Crystal  Space group  Case  Theory  Remark  Volume per atom [Å³ per atom]  experiment
Sc₃C  P6₃/mcm, #193  -  DFT (PBEsol)  -  20  -
ZrNbAl  P6₃/mmc, #194  -  TM  -  19  -
MoTaAlC  P6₃mc, #186  -  HSE06 hybrid DFT  -  14  -
ZnGa₂Se₄  P4̄2m, #111  -  SCAN+rVV10  -  24  -
Y₃ScO₆  R3̄, #148  -2% [112̄0] uniaxial strain  MACE-MPA-0 (machine-learned potential)  -  14  -
GaBNP  P3m1  -2.4% biaxial strain in the (0001) plane  LAK  -  12  -
PbCdSn2Te4  Pmmm  -  DFT (PBEsol)  -  31  -
BaAgAuF6  C2  -  r2SCAN meta-GGA  -  17  -
Sc2AsTe  P63/mmc  -2% biaxial strain in the (0001) plane  r2SCAN meta-GGA  -  22  -
CaLa2InN  P4/mmm  -  PET-MAD-S 1.6 (machine-learned potential)  -  26  -
Ba2NF  R-3m  +0.8% biaxial strain in the (0001) plane  PET-MAD-S 1.6 (machine-learned potential)  -  23  -
GaAl₂N₃  P3m1, #156  -  mBEEF  doubtful: the cell isn't fully relaxed  11  -
TaNbGe  I4mm  -  r2SCAN meta-GGA  -  17  -
In₃BSbPAs₂  Cm, #8  -  HSE06 hybrid DFT  -  25  -
ordered Ge₀.₂₅Si₀.₇₅  R3m, #160  -  HSE06 hybrid DFT  -  21  -
Sn₃Se₄Te₂  P3m1, #156  at p = 2 GPa  DFT-LDA  doubtful: it relaxed to a cell whose proportions differ from the given one's by over 8%  25  -
BiO₂  C2/c, #15  -  HISS  -  14  volume 13.98 Å³/atom (diffraction)
CaTl₂I₄  C2/m, #12  at p = 1 GPa  OFR2  -  37  -
In₂Ga₃As₂Sb₃  R3m, #160  (101̄0)-plane biaxial strain: -0.5%  r2SCAN0  -  28  -
Ti₆LiAs₂  P6̄2m, #189  -  mBEEF  -  16  -
Te₃SeO₁₂  P2, #3  -  r2SCAN meta-GGA  -  12  -
HfTiAsP  P-6m2  -  DFT (PBEsol)  -  17  -
TiRhAl₄  Cmmm, #65  -  DFT (PBEsol)  -  18  -
ordered Ge₁.₅Sn₁.₅C  Pmm2, #25  -  HSE06 hybrid DFT  -  20  -
LaIrAs  I4₁md, #109  (100)-plane biaxial strain: +2%  r2SCAN meta-GGA  -  23  -
ordered Ga₀.₇₅Al₀.₂₅Sb  Pm, #6  -  r2SCAN meta-GGA  -  29  -
SnCd₃SSe₃  R3m, #160  at p = 0.5 GPa  SevenNet-l3i5 (machine-learned potential)  -  24  -
Cs₂SnHgCl₆  R3̄, #148  -  HSEsol  -  31  -
In2Al2AsSb3  P3m1  -  DFT (PBEsol)  -  30  -
Pt₂AuMg₃  P4/mmm, #123  at p = 3 GPa  r2SCAN+SOC  -  16  -
LiSn₂I₅  C2, #5  -1% [100] uniaxial strain  r2SCAN meta-GGA  -  40  -
LaCuAlSi₂  I4̄m2, #119  -  MACE-MPA-0 (machine-learned potential)  -  18  -